1. MnC2N2S2, sheet: DFT (LDA) work function 4.86 eV
2. Mo1 Nb1 Se2 Te2 [P$\bar{6}$m2], at a pressure of 1.5 GPa: vdW-DF-cx volume 22.6 Å³/atom
3. Cd1 Ge2 O7 Sn1 [C2]: LAK (remark: doubtful: it includes the strain energy of another functional's geometry) formation energy -1.85 eV/atom
4. Al2PSb [P3m1], -1.5% uniaxial strain along [11-20]: DFT (LDA) computed band gap 0.28 eV
5. Ge2 Ni3 Pt3 Si1 [Pm], biaxially strained by -4.5% in the (001) plane: DFT-PBEsol density of states within about 0.2 eV of the Fermi level 0.256 states/eV per atom, energy relative to the unstrained cell 42.21 meV/atom, mean in-plane stress, positive in tension -11.88 GPa
6. scandium gallium aluminum nitride (ScGaAl$_2$N$_4$) [P4mm], [100] axis strained by -3%, remaining dimensions unchanged: DFT-HSE06 computed smallest direct gap 1.716 eV
7. Mn-Co-Ag-Sn compound MnCoAgSn [F$\bar{4}$3m], [111] axis strained uniaxially by -1.6%: SevenNet-l3i5 (machine-learned potential) volume 16.0 Å³/atom
8. rock-salt ZrN [Fm-3m]: PET-OMat-S (machine-learned potential) volume 12.1 Å³/atom; vs expt.: volume 11.99 Å³/atom (diffraction)
9. magnesium titanium selenide (MgTiSe$_3$) [Cm]: r2SCAN+rVV10 (remark: doubtful: the gap is so narrow that the bands may be crossed or inverted) computed band gap 0.04 eV
10. SnGe3S2Se2 [Pm]: PBE0@PBE computed smallest direct gap 2.078 eV
11. Mo1 Re1 S2 Te2 [P$\bar{6}$m2]: PBE+D3(BJ) volume 19.7 Å³/atom
12. indium gallium aluminum oxide (In$_2$GaAlO$_6$) [P$\bar{6}$m2]: DFT-PBEsol mean electron effective mass 0.23 m_e
13. hafnium titanate [Pmmm]: DFT-PBEsol lattice constant a 3.087 Å, lattice constant b 6.638 Å, lattice constant c 6.677 Å, density 7.048 g/cm³, mean distance to the nearest neighbour 1.995 Å; vs expt.: HfTiO4 (Pbcn): density 7.21 g/cm³
14. vanadium niobium carbide (VNbC$_2$) [P$\bar{6}$m2], at a pressure of 5 GPa: DFT-r2SCAN (remark: doubtful: the cells may be in different spin or electronic states, so their differences needn't come from the stated change) density of states within about 0.2 eV of the Fermi level 0.539 states/eV per atom, mean Fermi velocity 3.384 10⁵ m/s, spin polarisation near the Fermi level 17.05 %, largest spin moment on one atom 0.774 μB
15. sodium copper ruthenium sulfide (NaCu$_3$Ru$_2$S$_6$) [C2/m], +2.25% shear deformation between [100] and [010]: DFT-PBE density of states within about 0.4 eV of the Fermi level 0.525 states/eV per atom, energy relative to the unstrained cell 0.051 meV/atom, shear stress 0.243 GPa
16. barium bismuth tantalum oxide (Ba$_2$BiTaO$_6$) [P4/mmm]: RPBE density of states within about 0.2 eV of the Fermi level 0.088 states/eV per atom
17. HfO2 [Pca21]: mBJ computed band gap 6.02 eV; vs expt.: HfO2 (phase not stated): band gap 5.65 eV (indirect)
18. HfZr4TiN6 [Cm], -3.6% biaxial strain in the (100) plane: DFT-r2SCAN density of states within about 0.4 eV of the Fermi level 0.275 states/eV per atom, energy relative to the unstrained cell 47.64 meV/atom, mean in-plane stress, positive in tension -19.25 GPa
19. magnesium zinc oxide (MgZnO$_2$) [Pm]: DFT-PBEsol volume 11.8 Å³/atom
20. lithium gold rhenium oxide (LiAuRe$_2$O$_8$) [I$\bar{4}$]: DFT-PBEsol density 7.412 g/cm³, mean distance to the nearest neighbour 1.842 Å, lattice constant a 5.403 Å, lattice constant c 10.81 Å, mean distance from the Li site to its 8 nearest neighbours 2.486 Å
21. Mo2 S3 Se1, two-dimensional (2D) nanosheet, uniaxial strain of -0.8% parallel to the shortest primitive vector: DFT-PBEsol lattice constant a 6.286 Å, lattice constant b 11.00 Å, mean distance to the nearest neighbour 2.407 Å, height between the outermost atoms 3.446 Å, shortest distance from Se to its first shell of neighbours 2.512 Å, longest distance from Se to its first shell of neighbours 2.521 Å
22. Ge5 Si11 [Pm], biaxially strained by +1% in the (010) plane: DFT-r2SCAN lattice constant a 6.778 Å, lattice constant b 3.863 Å, lattice constant c 12.95 Å, density 3.291 g/cm³, mean distance to the nearest neighbour 2.379 Å, shortest distance from Ge to its first shell of neighbours 2.391 Å
23. hcp nickel, biaxially strained by +3% in the (0001) plane: DFT-PBEsol net magnetic moment 0.64 μB/atom; vs expt.: unstrained Ni (Fm-3m): saturation moment per atom 0.6 μB (bulk)
24. Al1 As2 Ga2 Sb1 [Cm], [001] axis strained uniaxially by -1.5%: DFT-PBE volume 25.5 Å³/atom
25. CuSn4 [Ccce], +2% biaxial strain in the (001) plane, other dimensions held: DFT-PBE (remark: doubtful) density of states within about 0.2 eV of the Fermi level 0.446 states/eV per atom
26. Ag1 As1 Se2 [P4/mmm]: PET-OMat-S (machine-learned potential) formation energy 0.01 eV/atom; vs expt.: Ag1 As1 Se2 (phase not stated): formation enthalpy -54.4 kJ/mol (298 K, EMF)
27. tungsten molybdenum telluride (WMoTe$_4$) [P$\bar{6}$m2]: DFT (LDA) (remark: doubtful) hole mass (harmonic mean over directions) 1.443 m_e
28. B2 Fe1 O6 Sr2 [P2$_1$/c]: PBE+U largest spin moment on one atom 3.740 μB
29. Mg-Cd compound MgCd [Pm$\bar{3}$m]: r2SCAN+rVV10 density of states within about 0.2 eV of the Fermi level 0.307 states/eV per atom
30. C4 Ge2 Pb3 Ta3 [P3m1]: DFT-r2SCAN computed band gap 0.00 eV
31. tin silicide (SnSi$_3$) [P3m1], [11$\bar{2}$0] axis strained uniaxially by -1.6%: DFT (LDA) (remark: without LO-TO splitting) highest zone-center phonon frequency 463 cm-1
32. InAlO3 [C2/m]: DFT-PBEsol density 5.324 g/cm³, mean distance to the nearest neighbour 1.843 Å, lattice constant a 12.84 Å, lattice constant b 3.172 Å, lattice constant c 5.926 Å, β of the conventional cell 101.2 °